| Crystal | Symmetry | System | lab value | Method | Result |
|---|---|---|---|---|---|
| Hf3TiO8 | No. 215 | - | - | r²SCAN | lattice constant a 5.048 Å; density 9.182 g/cm³; mean distance to the nearest neighbour 1.994 Å |
| ZrTiSi4 | No. 38 | - | - | GGA-PBEsol | lattice constant a 3.608 Å; lattice constant b 3.594 Å; lattice constant c 14.01 Å; density 4.596 g/cm³; mean distance to the nearest neighbour 2.528 Å; shortest distance from Si to its first shell of neighbours 2.401 Å |
| Er2FeB2 | P42/mnm | - | - | GGA-PBE | lattice constant a 5.645 Å; lattice constant c 9.915 Å |
| ilmenite-type LiNbO3 | R-3 | at 8 GPa | LiNbO3 (R-3) at ambient pressure: a = 5.212, c = 14.356 Å (powder, Powder X-ray Rietveld refinement); LiNbO3 (R3c) at ambient pressure: density = 4.647 g/cm³ | GGA-PBEsol | lattice constant a 5.104 Å; lattice constant c 13.55 Å; density 4.817 g/cm³; mean distance to the nearest neighbour 1.909 Å; shortest distance from O to its first shell of neighbours 1.877 Å; longest distance from O to its first shell of neighbours 2.154 Å |
| ScNbS4 | No. 119 | at a pressure of 3 GPa | - | GGA-PBEsol | lattice constant a 4.881 Å; lattice constant c 10.05 Å; density 3.692 g/cm³; mean distance to the nearest neighbour 2.420 Å; mean distance from the Sc site to its 6 nearest neighbours 2.470 Å |
| ZrSiC2 | No. 156 | biaxial ε∥ = +0.8%, (0001) plane | - | r²SCAN | lattice constant a 3.337 Å; lattice constant c 16.78 Å; density 4.412 g/cm³; mean distance to the nearest neighbour 1.989 Å; shortest distance from C to its first shell of neighbours 1.879 Å; longest distance from C to its first shell of neighbours 2.210 Å |
| Mg3Ir | No. 194 | - | a = 4.549, c = 8.229 Å (diffraction) | GGA-PBEsol | lattice constant a 4.540 Å; lattice constant c 8.202 Å; density 6.014 g/cm³; mean distance to the nearest neighbour 2.655 Å; shortest distance from Mg to its first shell of neighbours 2.621 Å; longest distance from Mg to its first shell of neighbours 2.977 Å |
| cotunnite-type CaH2 | - | biaxial ε∥ = -1.6%, (010) plane | CaH2 (Pnma): a = 5.945, b = 3.592, c = 6.805 Å (powder X-ray diffraction, on the paper's own axes); unstrained CaH2 (Pnma): density = 1.9 g/cm³ (298 K) | GGA-PBE | lattice constant a 5.807 Å; lattice constant b 3.604 Å; lattice constant c 6.657 Å; density 2.007 g/cm³; mean distance to the nearest neighbour 2.271 Å; shortest distance from Ca to its first shell of neighbours 2.228 Å |
| rhombohedral Al4C3 | R-3m | +3% uniaxial strain along [0001] | unstrained Al4C3 (D71, R-3m): a = 3.339, c = 24.996 Å, density = 2.95 g/cm³ | GGA-PBEsol | lattice constant a 3.327 Å; lattice constant c 25.74 Å; density 2.906 g/cm³; mean distance to the nearest neighbour 1.987 Å; shortest distance from C to its first shell of neighbours 1.954 Å; longest distance from C to its first shell of neighbours 2.251 Å |
| ScIn2AlO6 | No. 146 | at a pressure of 5 GPa | - | GGA-PBEsol | lattice constant a 5.240 Å; lattice constant c 13.88 Å; density 5.999 g/cm³; mean distance to the nearest neighbour 1.972 Å; shortest distance from O to its first shell of neighbours 1.900 Å; longest distance from O to its first shell of neighbours 2.255 Å |
| RuCoNiSi6 | Imm2 | - | - | GGA-PBEsol | lattice constant a 3.787 Å; lattice constant b 5.529 Å; lattice constant c 11.48 Å; density 5.348 g/cm³; mean distance to the nearest neighbour 2.318 Å |
| Ga2PAs | No. 8 | biaxial ε∥ = +3.6%, (010) plane | - | GGA-PBEsol | lattice constant a 13.66 Å; lattice constant b 3.856 Å; lattice constant c 11.53 Å; density 4.472 g/cm³; mean distance to the nearest neighbour 2.404 Å; shortest distance from P to its first shell of neighbours 2.383 Å |
| CaSm | R-3m | - | - | GGA-PBE | lattice constant a 3.825 Å; lattice constant c 19.21 Å; density 3.897 g/cm³; mean distance to the nearest neighbour 3.825 Å |
| CdGa2SnO6 | P-6m2 | at 9 GPa | - | r²SCAN | lattice constant a 3.370 Å; lattice constant c 12.07 Å; density 6.524 g/cm³; mean distance to the nearest neighbour 1.984 Å; mean distance from the Ga site to its 6 nearest neighbours 2.137 Å |
| Pb2SbNbO6 | Amm2 | - | - | GGA-PBEsol | lattice constant a 8.085 Å; lattice constant b 6.109 Å; lattice constant c 6.318 Å; density 7.717 g/cm³; mean distance to the nearest neighbour 2.050 Å; shortest distance from Nb to its first shell of neighbours 1.848 Å |
| zinc blende AlN | - | at a pressure of 3 GPa | AlN (phase not stated) at ambient pressure: density = 3.26 g/cm³ (298 K, hexagonal); AlN (zincblende, F-43m) at ambient pressure: a = 4.38 Å (metastable polytype) | r²SCAN | lattice constant a 4.347 Å; density 3.314 g/cm³; mean distance to the nearest neighbour 1.882 Å; mean distance from the Al site to its 4 nearest neighbours 1.882 Å |